| Formula | Space group | System | Method | Remark | Result | lab value |
|---|---|---|---|---|---|---|
| Cu₃SSe₂TaTe | #8 | - | r2SCAN | - | B_0 39 GPa | - |
| GeLiSbTe₃ | #8 | (010) surface | r2SCAN+rVV10 | - | surface energy per unit area 0.44 J/m^2 | - |
| AlC₂Cr₃ | #194 | (101̄0) surface | r2SCAN | - | E_ad of H using r²SCAN -0.55 eV | - |
| Sc3TlN | Pm-3m | (100) surface | r2SCAN+rVV10 | - | surface energy per unit area 1.61 J/m^2 | - |
| Ag2HfTeO6 | R3 | - | r2SCAN | - | formation enthalpy -1.57 eV atom⁻¹ | - |
| Bi₇RhS₄₈Sb₂₄ | #8 | - | r2SCAN+rVV10 | - | net spin moment 0.00 μB/atom | - |
| CoSn15Te16 | P1 | - | r2SCAN+rVV10 | - | ρ 6.44 g/cm³; energy above the convex hull of competing phases 38 meV/atom; cohesive energy 3.27 eV atom⁻¹; total DOS at the Fermi energy 0.12 per eV per atom | - |
| O₆Sc₃Ta | #206 | - | r2SCAN | - | net spin moment 0.00 μB/atom | - |
| As₂Rh₂Sr | #139 | (105) surface | r2SCAN | - | surface energy per unit area 0.72 J/m^2 | - |
| O₂₂Pb₁₈TiZr | #79 | (100) surface | r2SCAN+rVV10 | - | surface energy per unit area 0.65 J/m^2 | - |
| V64NiAl31C32 | P-6m2 | - | r2SCAN | - | ρ 4.99 g/cm³; energy above the convex hull of competing phases 8 meV/atom; cohesive energy 5.73 eV atom⁻¹; total DOS at the Fermi energy 0.60 per eV per atom | - |
| CaFe4Al8 | I4/mmm | (101) surface | r2SCAN | - | surface energy per unit area 1.70 J/m^2 | - |
| GaGePt | #216 | (111) surface | RPBE | on the Ge side of (111), next to Ge | dissociation barrier of adsorbed O₂ (RPBE) 0.107 eV | - |
| CdMgTe₂ | #115 | lithium-for-cadmium substitution (Li_Cd) | r2SCAN+rVV10, against HSE06's band edges | - | energy of the defect's acceptor level (E_VBM = 0) 0.34 eV; ionisation energy of the defect's deepest level with respect to the closer band edge 0.34 eV | - |
| Al₂Mg₆Sr | #123 | - | r2SCAN+rVV10 | - | cell volume per atom 24.2 Å^3/atom | - |
| Li2Sn2Se3 | P21/c | - | r2SCAN+rVV10 | - | B_0 23 GPa | - |
| As₂Se₂Te | #11 | - | optB86b-vdW | - | net spin moment 0.00 μB/atom | - |
| F₆GaTa | #225 | - | HSE06 | - | theoretical bandgap 5.34 eV | - |
| 21R-Ba₇Ca₂Mn₅O₂₀ | - | - | r2SCAN+U | - | largest local moment 2.56 μB; saturation magnetization 0.00 T; energy change from FM to the most stable non-FM ordering -12 meV per magnetic atom | - |
| CuIn5Te8 | C2 | - | r2SCAN | - | net spin moment 0.00 μB/atom | - |
| CoRu₉Tc₃ | #6 | - | r2SCAN | the magnetic order is undecided | net spin moment 0.15 μB/atom | - |
| FeIr₈ | #139 | - | r2SCAN | - | equilibrium crystal shape (ECS) elongation 1; flatness of the equilibrium crystal habit 1.01; relative area of the most exposed facet family in the Wulff construction 62 %; area-weighted mean surface energy from the Wulff construction 2.59 J/m^2; E_form (5 nm NP) 0.268 eV atom⁻¹; sphericity Ψ of the equilibrium particle shape 0.93 | - |
| Magnéli phase O₉V₅ | #2 | - | HSE06 | - | formation enthalpy -2.65 eV atom⁻¹ | formation enthalpy = -3393 kJ/mol (powder, 298.15 K, combustion calorimetry) |
| SSe₃Zn₄ | #160 | - | DD-RSH-CAM with spin-orbit coupling | - | theoretical bandgap 2.95 eV | - |